DFT results

HfNbN2 (P4/mmm) by r2SCAN meta-GGA → volume 11.3 Å³/atom
cubic ordered InAs0.75P0.25 (P-43m, #215) by DFT (PBE) → volume 28.8 Å³/atom
tetragonal ordered InSb0.5As0.5 (P-4m2, #115) by PET-MAD-S 1.6 (machine-learned potential) → volume 31.6 Å³/atom
tetragonal ordered Hf0.5Zr0.5SiO4 (I-4m2, #119), +2% [001] uniaxial strain by DFT (PBE) → volume 11.2 Å³/atom
TaMoCo6 (P-6m2) by MACE-MPA-0 (machine-learned potential) → volume 11.9 Å³/atom
orthorhombic CHf3N3V (Amm2, #38), in the ferromagnetic phase by DFT (PBE) → volume 11.3 Å³/atom
orthorhombic Mo2Si6W (C222, #21), -0.8% [010] uniaxial strain by DFT (PBEsol) → volume 13.2 Å³/atom
Be12Fe (I4/mmm) by DFT (PBE) → volume 8.1 Å³/atom
trigonal Al2O6SiZn (P-3m1, #164) by PBE+D3(BJ) → volume 10.3 Å³/atom
trigonal ordered InTe0.25Se0.25S0.5 (P3m1, #156) by PBE+D3(BJ) → volume 29.2 Å³/atom
cubic ordered Sc0.75Al0.25N (Pm-3m, #221) by SevenNet-l3i5 (machine-learned potential) → volume 10.9 Å³/atom
trigonal BeCdHgSe3 (P3m1, #156) by r²SCAN+SOC → volume 24.8 Å³/atom
In3AlAs4 (Cm), -0.5% biaxial strain in the (001) plane by PET-OMAD-S (machine-learned potential) → volume 26.7 Å³/atom
cubic MnPtSb (F-43m, #216) by MACE-MPA-0 (machine-learned potential) → volume 20.4 Å³/atom; vs experiment: volume = 19.86 Å³/atom (diffraction)
rhombohedral Ag (R-3m, #166) by r2SCAN meta-GGA → volume 17.3 Å³/atom; vs experiment: Ag (Fm-3m): volume = 17.05 Å³/atom (293 K, diffraction)
zinc-blende Si0.5Ge0.5 by CHGNet 0.3.0+D3(BJ) (machine-learned potential) → volume 21.2 Å³/atom